Within DFT (r2SCAN), tetragonal Sr2RuSnO6 (space group I4/m) (at p = 2.5 GPa) is found to have a maximum site-projected spin moment of 1.143 μB. Within SevenNet-l3i5 (machine-learned potential), monoclinic Fe2PtPdNi8 (space group Pm) (under uniaxial strain of -3% in the [001] direction) is found to have a strain energy of 4.526 meV/atom and a σ (uniaxial, tension positive) of -4.016 GPa. trigonal TaMo2CrN4 (space group P3m1) was studied in DFT (LDA) (remark: doubtful), where its E_f equals -1.22 eV per atom. A sheet of GeSSe (on the lattice of SnSSe) was studied in DFT (PBE) (remark: doubtful), where its E_vac − E_CBM equals 6.19 eV. Within DFT (PBEsol), orthorhombic ordered Si0.5Ge0.5 (space group Pmma) is found to have a configurational energy (I212121 ordering taken as zero) of 1.565 meV/atom. tetragonal LiPdMnF6 (space group P42nm) was studied in PBE+U, where its theoretical k-mesh bandgap (can be wider than the actual bandgap, values under 0.1 eV given as 0) equals 0.40 eV. Within optB88-vdW, orthorhombic AlB5N6 (space group Amm2) is found to have a V/N of 10.0 Å3/atom. CaZnPI (space group R3m) was studied in DFT (PBE) (remark: doubtful), where its V/N equals 28.5 Å3/atom. Within PET-MAD-S 1.6 (machine-learned potential), trigonal SnSi5 (space group P3m1) (in the unit cell of GeSi5) is found to have an arithmetic mean of the Voigt and Reuss shear moduli of 44.73 GPa, a VRH Young's modulus of 118.0 GPa, an elastic modulus C11 of 172.5 GPa, an elastic modulus C12 of 78.32 GPa, an elastic modulus C13 of 69.25 GPa and an elastic modulus C33 of 202.2 GPa. Within PBE+D3, cubic PbBi (space group Pm-3m) (remark: doubtful) is found to have an energy per atom referenced to the Cmmm structure of 25.79 meV/atom. CoCu2Ag (space group P2/m) was studied in DFT (PBE), where its near-Fermi-level density of states (DOS, window half-width ≈ 0.2 eV) equals 0.849 states/eV per atom, its ⟨vF⟩ equals 2.935 10⁵ m/s, its DOS spin polarization near EF equals -63.79 % and its maximum site-projected spin moment equals 1.556 μB. Within DFT (LDA), ZnO (space group F-43m) (-1.5% biaxial strain in the (111) plane) is found to have a V/N of 11.3 Å3/atom. When unstrained ZnO (P63mc) is measured, the volume is 11.90 Å³/atom (293 K, diffraction). rhombohedral Ge2ZrSnO6 (space group R3m) was studied in MACE-MPA-0 (machine-learned potential), where its V/N equals 14.7 Å3/atom. tetragonal HfV3O8 (space group P-4m2) was studied in PW91, where its E_f equals -2.71 eV per atom. Within DFT (PBEsol), orthorhombic Ba2CaNb3O9 (space group Cmmm) (under uniaxial strain of +1% in the [100] direction) is found to have a d_max from Ba to its first coordination shell of 2.915 Å and an average strain perpendicular to the loading direction of -0.311 %. Within DFT (PBEsol), Cd2BeS2Se (space group Imm2) is found to have a shear sound speed (polycrystalline) of 2.277 km s⁻¹ and a Debye temperature ΘD from the average sound velocity of 272.5 K.